DFT results

[r2SCAN+U] CaFeO₃ (calcium ferrate(IV)) in P6₃/mmc, hexagonal: max. atomic moment = 3.14 Bohr magnetons, magnetic polarization J = 0.00 T, lowest energy among non-FM spin configurations, referenced to FM = -23 meV per magnetic atom [measured: CaFeO3 (Pnma): ordered moment 3.5 μB (for Fe, the larger of two Fe moments, in a spiral model, at 15 K, by neutron diffraction, on a powder)]
[DFT-r2SCAN] Fe₂Ga₃Al₅ in Cm, monoclinic: max. atomic moment = 1.37 Bohr magnetons, magnetic polarization J = 0.00 T, spin polarization ratio at the Fermi energy (absolute value) = 0.00 %, lowest energy among non-FM spin configurations, referenced to FM = -10 meV per magnetic atom
[DFT-r2SCAN] Ca₂Nd₂Cu₃O₈ in I4/mmm, tetragonal (remark: 4f moments left out): max. atomic moment = 0.49 Bohr magnetons, magnetic polarization J = 0.00 T, lowest energy among non-FM spin configurations, referenced to FM = -63 meV per magnetic atom
[DFT-r2SCAN] VWSi₂ in P2₁/m, monoclinic: max. atomic moment = 0.96 Bohr magnetons, magnetic polarization J = 0.00 T, spin polarization ratio at the Fermi energy (absolute value) = 0.00 %, lowest energy among non-FM spin configurations, referenced to FM = -7 meV per magnetic atom
[DFT-r2SCAN] Mn₃PtN antiperovskite: max. atomic moment = 3.39 Bohr magnetons, magnetic polarization J = 0.00 T, spin polarization ratio at the Fermi energy (absolute value) = 0.00 %, lowest energy among non-FM spin configurations, referenced to FM = -109 meV per magnetic atom
[DFT-r2SCAN] LiSr₃MoO₆ in C2/c, monoclinic (remark: the magnetic order is undecided): max. atomic moment = 0.49 Bohr magnetons, magnetic polarization J = 0.08 T, lowest energy among non-FM spin configurations, referenced to FM = 0.0 meV per magnetic atom
[r2SCAN+U] ScCrF₅ in C2/c, monoclinic (remark: the magnetic order is undecided): max. atomic moment = 3.06 Bohr magnetons
[DFT-r2SCAN] Sr₂MgIn₂N₄ in P4/mmm, tetragonal: max. atomic moment = 0.20 Bohr magnetons, magnetic polarization J = 0.00 T, spin polarization ratio at the Fermi energy (absolute value) = 0.00 %, lowest energy among non-FM spin configurations, referenced to FM = -27 meV per magnetic atom
[r2SCAN+rVV10] MnVSe3F in C2/m: max. atomic moment = 3.44 Bohr magnetons, magnetic polarization J = 0.51 T, spin polarization ratio at the Fermi energy (absolute value) = 93 %, lowest energy among non-FM spin configurations, referenced to FM = 7 meV per magnetic atom
[r2SCAN+U+rVV10] Cu4PtO5 in P42/m: max. atomic moment = 0.63 Bohr magnetons, magnetic polarization J = 0.00 T, lowest energy among non-FM spin configurations, referenced to FM = -31.9 meV per magnetic atom
[r2SCAN+U] rhombohedral bismuth ferrite: max. atomic moment = 3.89 Bohr magnetons, magnetic polarization J = 0.00 T, lowest energy among non-FM spin configurations, referenced to FM = -210 meV per magnetic atom [measured: ordered moment 3.9 μB (for Fe, give or take 0.2, including the spin that spreads onto neighbouring oxygen, at 5 K, by inelastic neutron scattering, on a single crystal); BiFeO3 (R3c): saturation magnetisation 0.0146 T (nanostructure, 300 K, weak ferromagnetism, nanocrystalline film, from hysteresis loop)]
[DFT-r2SCAN] Y5B2 in Cmmm (remark: the magnetic order is undecided): max. atomic moment = 0.06 Bohr magnetons, magnetic polarization J = 0.04 T, spin polarization ratio at the Fermi energy (absolute value) = 4 %
[DFT-r2SCAN] BaMn₂Ge₄As₃ in Amm2, orthorhombic (remark: the magnetic order is undecided): max. atomic moment = 3.91 Bohr magnetons, magnetic polarization J = 0.03 T, spin polarization ratio at the Fermi energy (absolute value) = 12 %, lowest energy among non-FM spin configurations, referenced to FM = -349 meV per magnetic atom
[DFT-r2SCAN] Ba₃NiTe₄ in I4̄m2, tetragonal: max. atomic moment = 0.76 Bohr magnetons, magnetic polarization J = 0.00 T, spin polarization ratio at the Fermi energy (absolute value) = 1 %, lowest energy among non-FM spin configurations, referenced to FM = -19 meV per magnetic atom
[r2SCAN+U] Zn₃CoO₄ in P3m1, trigonal: max. atomic moment = 2.46 Bohr magnetons, magnetic polarization J = 0.00 T, lowest energy among non-FM spin configurations, referenced to FM = -52 meV per magnetic atom
[DFT-r2SCAN] Y₂Si in Pmma, orthorhombic (remark: the magnetic order is undecided): max. atomic moment = 0.25 Bohr magnetons, magnetic polarization J = 0.02 T, spin polarization ratio at the Fermi energy (absolute value) = 12 %, lowest energy among non-FM spin configurations, referenced to FM = 0.0 meV per magnetic atom
[r2SCAN+U] NiCr₂ZrO₆ in P2/c, monoclinic: max. atomic moment = 2.40 Bohr magnetons, magnetic polarization J = 0.00 T, lowest energy among non-FM spin configurations, referenced to FM = -36 meV per magnetic atom
[DFT-r2SCAN] V₄MnNiIrSn in P3̄m1, trigonal (remark: the magnetic order is undecided): max. atomic moment = 3.90 Bohr magnetons, magnetic polarization J = 0.00 T, spin polarization ratio at the Fermi energy (absolute value) = 0.00 %, lowest energy among non-FM spin configurations, referenced to FM = -11 meV per magnetic atom
[r2SCAN+U] SrHoCuFeO5 in P4mm (remark: 4f moments left out): max. atomic moment = 3.72 Bohr magnetons, magnetic polarization J = 0.00 T, lowest energy among non-FM spin configurations, referenced to FM = -128 meV per magnetic atom
[DFT-r2SCAN] Ca₇B₂ in Pmc2₁, orthorhombic (remark: the magnetic order is undecided): max. atomic moment = 0.10 Bohr magnetons, magnetic polarization J = 0.00 T, spin polarization ratio at the Fermi energy (absolute value) = 6 %
[DFT-r2SCAN] Ti7Mn8Sn5 in I-4m2: max. atomic moment = 3.54 Bohr magnetons, magnetic polarization J = 0.55 T, spin polarization ratio at the Fermi energy (absolute value) = 25 %
[DFT-r2SCAN] MnCoP2 in Pmc21: max. atomic moment = 1.79 Bohr magnetons, magnetic polarization J = 0.00 T, spin polarization ratio at the Fermi energy (absolute value) = 0.00 %, lowest energy among non-FM spin configurations, referenced to FM = -6 meV per magnetic atom
[DFT-r2SCAN] ZrMn₂Fe₆ in I4₁/amd, tetragonal: max. atomic moment = 3.69 Bohr magnetons, magnetic polarization J = 1.96 T, spin polarization ratio at the Fermi energy (absolute value) = 45 %, lowest energy among non-FM spin configurations, referenced to FM = 23 meV per magnetic atom
[r2SCAN+rVV10] Fe₂Ni₂PdAs₄ in P2₁/m, monoclinic: max. atomic moment = 2.37 Bohr magnetons, magnetic polarization J = 0.00 T, spin polarization ratio at the Fermi energy (absolute value) = 0.00 %, lowest energy among non-FM spin configurations, referenced to FM = -113 meV per magnetic atom
[DFT-r2SCAN] Al3O5 in P-1: max. atomic moment = 0.56 Bohr magnetons, magnetic polarization J = 0.00 T, lowest energy among non-FM spin configurations, referenced to FM = -34 meV per magnetic atom
[DFT-r2SCAN] Ba2Fe3IrAs4 in P4/nmm: max. atomic moment = 2.98 Bohr magnetons, magnetic polarization J = 0.00 T, spin polarization ratio at the Fermi energy (absolute value) = 0.00 %, lowest energy among non-FM spin configurations, referenced to FM = -189 meV per magnetic atom
[r2SCAN+U] NiMo₂O₄ in Cc, monoclinic: max. atomic moment = 1.69 Bohr magnetons, magnetic polarization J = 0.00 T, lowest energy among non-FM spin configurations, referenced to FM = -205 meV per magnetic atom
[r2SCAN+rVV10] MnTiTe₂ in Pbcn, orthorhombic: max. atomic moment = 4.30 Bohr magnetons, magnetic polarization J = 0.00 T, spin polarization ratio at the Fermi energy (absolute value) = 0.00 %, lowest energy among non-FM spin configurations, referenced to FM = -99 meV per magnetic atom
[DFT-r2SCAN] MgCo₃Zn₂ in P3m1, trigonal (remark: the magnetic order is undecided): max. atomic moment = 1.98 Bohr magnetons, magnetic polarization J = 0.79 T, spin polarization ratio at the Fermi energy (absolute value) = 47 %, lowest energy among non-FM spin configurations, referenced to FM = 0.0 meV per magnetic atom
[DFT-r2SCAN] Co₂Pd₃Zn₄ in P3̄m1, trigonal (remark: the magnetic order is undecided): max. atomic moment = 1.89 Bohr magnetons, magnetic polarization J = 0.00 T, spin polarization ratio at the Fermi energy (absolute value) = 0.00 %, lowest energy among non-FM spin configurations, referenced to FM = -4 meV per magnetic atom
[DFT-HSE06] magnetite (Fe3O4) in Fd-3m: max. atomic moment = 3.99 Bohr magnetons, magnetic polarization J = 0.63 T [measured: ordered moment 3.82 μB (single crystal, for Fe, 298 K, A (tetrahedral) site, 1.2% Ti, room temperature uncertain), saturation magnetisation 0.6 T (spinel, 293 K)]
[r2SCAN+rVV10] MnTi2Se6 in P-31m (remark: the magnetic order is undecided): max. atomic moment = 3.17 Bohr magnetons, magnetic polarization J = 0.18 T, spin polarization ratio at the Fermi energy (absolute value) = 36 %, lowest energy among non-FM spin configurations, referenced to FM = 1 meV per magnetic atom